Crystal, Space group, Case, experimental value, Method, Remark, Result
HfNb3CN3, Amm2, -, -, DFT (r2SCAN), -, calculated band gap 0.00 eV
InAuSb2, R3m, -, -, DFT (PBE), -, volume 33.1 Å³ per atom
MnFeNi6, P4/mmm, -, -, DFT (PBE), -, lattice parameter a 5.030 angstrom; unit-cell parameter c 3.564 angstrom; calculated density 8.525 g/cm3; mean distance to the closest neighbouring atom 2.502 angstrom
AuAgPdSn, P3m1, -, -, DFT (r2SCAN), -, calculated band gap 0.00 eV
Zr3NbTi4Si8, Pmm2, -, -, revPBE, -, DOS near EF (about ±0.4 eV) 0.590 states/eV per atom
GeSSe, P3m1, -, GeSSe (β): density = 3.6 g/cm³ (phase obtained by shock compression), rev-vdW-DF2, -, lattice parameter a 3.528 angstrom; unit-cell parameter c 5.946 angstrom; calculated density 4.757 g/cm3; mean distance to the closest neighbouring atom 2.495 angstrom
Cd4Se3Te, Pmm2, -, -, DFT (LDA), -, θD from the mean sound velocity 181.2 K
fluorite MgF2, Fm-3m, -, MgF2 (P42/mnm): formation enthalpy = -1123.4 kJ/mol (298 K), PBE+D3, -, enthalpy of formation -3.41 eV/atom
Co3O4, Fd-3m, -, "formation enthalpy = -892 kJ/mol, or -1.32 eV/atom (cubic)", WC, doubtful: it includes the strain energy of another functional's geometry, enthalpy of formation -1.06 eV/atom
wurtzite AlN, -, -, "AlN (F-43m): highest zone-centre phonon = 646 cm⁻¹ (film, infrared spectroscopic ellipsometry)", DFT (r2SCAN), without LO-TO splitting, highest phonon wavenumber at q = 0 (without LO–TO splitting) 740 1/cm
wurtzite CuCl, P63mc, -, "CuCl (F-43m): shear modulus = 8.9 GPa, Young's modulus = 24.8 GPa", PBEsol+U, -, shear modulus (VRH average) 12.59 GPa; Hill Young's modulus EH 35.05 GPa; elastic constant C11 70.37 GPa; elastic constant C12 46.83 GPa; elastic constant C13 42.43 GPa
HfSnO4, P-3m1, +1% equibiaxial strain in (0001), -, PBE+D3(BJ), -, lattice parameter a 3.257 angstrom; unit-cell parameter c 9.137 angstrom; calculated density 7.146 g/cm3; mean distance to the closest neighbouring atom 2.118 angstrom; shortest bond length from Sn to its first coordination sphere 2.128 angstrom; distance from Sn to its farthest first-shell neighbor 2.128 angstrom
Na2Hf3Cl8, R3m, +4.5% equibiaxial strain in (11-20), -, DFT (r2SCAN), doubtful, directionally averaged hole effective mass (harmonic mean) 2.063 m0; energy relative to the unstrained structure 17.74 meV per atom
ScLaLuAlO6, R3, -, -, SevenNet-l3i5 (machine-learned potential), -, elastic constant C44 74.10 GPa; isotropic Poisson ratio (VRH) 0.278; aggregate compressional wave velocity VP 6.172 km s⁻¹; polycrystalline transverse sound velocity 3.423 km s⁻¹; θD from the mean sound velocity 494.5 K
AlGa3O6, Cm, +2% equibiaxial strain in (010), -, DFT (PBE), -, directionally averaged hole effective mass (harmonic mean) 3.488 m0
MgCoGeO4, Imma, "+1% biaxial strain in the (010) plane, other dimensions held", -, hybrid DFT (HSE06), -, calculated minimum direct band gap 3.532 eV; maximum local spin moment 2.511 μ_B